* Sr2MnSeO6 in I4/m: r²SCAN (remark: not the ground state) net magnetization 0.30 μB per atom
* Fe2NiZnN in P4/mmm: PBEsol+SOC net magnetization 0.84 μB per atom
* La2FeAlO6 in I4/m, +3% biaxial strain in the (001) plane, other dimensions held: r²SCAN (remark: not the ground state; doubtful: two programs disagree under PBEsol) net magnetization 0.50 μB per atom
* sodium manganese trichloride in R-3, +1.5% biaxial strain in the (11-20) plane: DFT-LDA net magnetization 1.00 μB per atom
* Nb5Fe in P4/mmm, -0.8% biaxial strain in the (001) plane: r2SCAN+rVV10 net magnetization 0.09 μB per atom
* AgCo2BO4 in I-42m: LAK (remark: not the ground state) net magnetization 0.75 μB per atom
* Mn2NiPt9 in P-3m1, +0.8% biaxial strain in the (0001) plane: HSE net magnetization 1.04 μB per atom
* VMoSe3Te in P3m1: HSE06+D3(BJ) net magnetization 0.17 μB per atom
* ScCo3B in Pm-3m: r2SCAN+SOC net magnetization 0.22 μB per atom
* Heusler Co2MnGa in Fm-3m: LDA+SOC net magnetization 1.01 μB per atom [measured: saturation moment per atom = 0.975 μB (L2_1 full Heusler, single crystal, 50 K, vibrating sample magnetometry)]
* FeRh2In in P4/mmm, -3% uniaxial strain along [100]: r2SCAN+rVV10 net magnetization 1.15 μB per atom
* CoAg7 in I4/mmm: optB86b-vdW (remark: not the ground state) net magnetization 0.21 μB per atom
* GdOH in P4/nmm: GGA-PBEsol net magnetization 2.33 μB per atom
* NiCu2In in P4/mmm, on the lattice of NiCu2Al: DFT-LDA net magnetization 0.00 μB per atom
* MnRhPtAl in F-43m, on the lattice of MnCoPtAl: HSE net magnetization 1.25 μB per atom
* YNi3Mn2 in P6/mmm: r²SCAN net magnetization 1.44 μB per atom
* Ni3Sn-type Ni3In, -1.6% uniaxial strain along [1-100]: r2SCAN+rVV10 net magnetization 0.21 μB per atom
* orthorhombic copper germanate in Pmma, -1% biaxial strain in the (001) plane: rVV10 (remark: not the ground state) net magnetization 0.20 μB per atom
* CrCdAlF6 in P312, on the lattice of CrCdInF6: HSE net magnetization 0.33 μB per atom
* Ba2NiSeO6 in Fm-3m: DFT-LDA (remark: not the ground state) net magnetization 0.19 μB per atom
* MnGaSn in I4mm: WC (remark: not the ground state) net magnetization 0.46 μB per atom
* 1T-vanadium diselenide, +0.8% biaxial strain in the (0001) plane: SCAN net magnetization 0.35 μB per atom
* MgRhF6 in R-3: r2SCAN+SOC net magnetization 0.12 μB per atom
* ZrMnPt in P4/nmm: MS1 (remark: not the ground state) net magnetization 1.52 μB per atom